How well do first-principles methods describe Cs2PdF6 (Fm-3m)?

Volume: measured: 20.25 Å³/atom (diffraction) | calculated: PET-OMat-S (machine-learned potential) 21.77 Å³/atom; PET-OMAD-S (machine-learned potential) 20.1 Å³/atom; AM05 19.7 Å³/atom; r2SCAN+rVV10 19.38 Å³/atom; MACE-MPA-0 (machine-learned potential) 22.86 Å³/atom; DFT-r2SCAN 20.3 Å³/atom; PET-MAD-S 1.6 (machine-learned potential) 20.26 Å³/atom; DFT (LDA) 17.69 Å³/atom; WC 18.8 Å³/atom; DFT-HSE06 21.15 Å³/atom; DFT-PBEsol 19.85 Å³/atom; DFT-PBE 21.97 Å³/atom; SCAN+rVV10 19.24 Å³/atom; vdW-DF 20.5 Å³/atom
Lattice constant a: measured: 9 Å (cubic, X-ray powder diffraction); 9.01 Å (cubic) | calculated: DFT-r2SCAN 8.985 Å; DFT-HSE06 9.131 Å; DFT-PBEsol 8.941 Å